Pb2CGe (R3m), +1.5% uniaxial strain along [0001], other dimensions held
functional: r2SCAN
average nearest-neighbour interatomic distance: 2.437 Å
smallest first-neighbour distance of germanium: 2.677 Å
maximum first-shell Ge–neighbour separation r_max: 2.810 Å

NaBaAgGeS₄ (I4̄), in the unit cell of NaBaAgSnS₄
functional: PBEsol
C13: 21.96 GPa
C33: 44.69 GPa
C44: 15.16 GPa
ν_H: 0.308
polycrystalline longitudinal elastic wave velocity v_l: 3.678 km/s
isotropic aggregate V_S: 1.936 km/s

CaSe₂ (Pnnm)
functional: HSE06
density: 3.739 g/cm3
average nearest-neighbour interatomic distance: 2.567 Å
lattice parameter along the a axis: 5.524 Å
length of lattice vector b: 7.075 Å
c-axis lattice parameter: 4.500 Å
mean bond length between the Ca site and its 6 nearest neighbours: 2.980 Å

Pd₂HfGe₂ (I4/mmm)
functional: LDA
remark: doubtful: it includes the strain energy of another functional's geometry
ΔH_f: -0.47 eV per atom

K₅AuBi₂ (R3̄m)
functional: rev-vdW-DF2
remark: doubtful: it includes the strain energy of another functional's geometry
ΔH_f: -0.44 eV per atom

V₂Au₃Zn (P4/mmm), in the unit cell of V₂Pt₃Zn
functional: r2SCAN
density of states N(E) averaged over approximately E_F ± 0.2 eV: 0.818 states/eV per atom

cesium hexafluoromanganate(IV) (Cs₂MnF₆) (P3̄m1)
functional: TASK
net spin moment: 0.33 μ_B/atom

ordered Ga₀.₅Al₀.₅Sb (Cm)
functional: LDA
remark: doubtful: it includes the strain energy of another functional's geometry
ΔH_f: -0.13 eV per atom

NiPtSn₈ (C222)
functional: r2SCAN
density of states N(E) averaged over approximately E_F ± 0.2 eV: 0.358 states/eV per atom

thallium hexachlorostannate (Tl₂SnCl₆) (Fm3̄m)
functional: MS2
volume: 27.8 Å3/atom
observed: volume = 27.53 Å³/atom (diffraction)

molybdenum diphosphide (MoP₂) (Cmc2₁), external pressure of 9 GPa
functional: BEEF-vdW
density of states N(E) averaged over approximately E_F ± 0.2 eV: 0.165 states/eV per atom

Re3Ir (Pm-3m), -2% biaxial strain in the (001) plane
functional: HSE12
calculated energy gap: 0.00 eV

Ti6In2N (P-3m1)
functional: HSE06
volume: 16.1 Å3/atom

BeCd₄Te₅ (I4̄)
functional: PBEsol
volume: 31.3 Å3/atom

GaAlBAs2P (P21)
functional: TM
remark: doubtful: it includes the strain energy of another functional's geometry
energy difference ΔE with respect to the C2 ordered configuration: -0.502 meV per atom

Cs2NaCoC6N6 (Fm-3m), +1.2% biaxial strain in the (001) plane
functional: PBEsol
energy difference ΔE with respect to the unstrained lattice: 0.805 meV per atom
average in-plane stress (σ_xx + σ_yy)/2 (tensile > 0): 0.656 GPa

C₁₂H₈AuN₅O₃ (C2), (001)-plane biaxial strain: -0.75%
functional: r²SCAN+D4+SOC
conduction-band effective mass: 3.58 m₀

copper(I) cyanide (CuCN) (P6mm)
functional: HSE06
volume: 18.5 Å3/atom

ordered Si₀.₅Ge₀.₅ (P3m1)
functional: PBEsol
C33: 180.5 GPa
C44: 47.65 GPa
ν_H: 0.217
empirical-model Hv: 8.588 GPa
polycrystalline longitudinal elastic wave velocity v_l: 6.317 km/s
isotropic aggregate V_S: 3.799 km/s

As₈Te₃ (R3̄m), external pressure of 2 GPa
functional: rev-vdW-DF2
volume: 23.5 Å3/atom

TlInB2O6 (R-3), -3% biaxial strain in the (11-20) plane
functional: GW (G0W0 from PBE)
calculated energy gap: 3.36 eV

Nb₄Mn₃Fe (Pmmm), (010)-plane biaxial strain: -1.6%
functional: PBEsol+DMFT
max. long-lived d moment (PM state): 0.754 μ_B
maximum equal-time d-shell moment: 1.833 μ_B
quasi-particle mass in units of the bare band mass: 1.616

C₁₈H₁₀Cl₂ (P1̄)
functional: r²SCAN+D3(BJ)
remark: doubtful: two programs disagree under rVV10
m_h* (harmonic average over directions): 3.507 m₀

Pb₃Hg₂S₄Se (I4̄m2)
functional: PBEsol
volume: 31.5 Å3/atom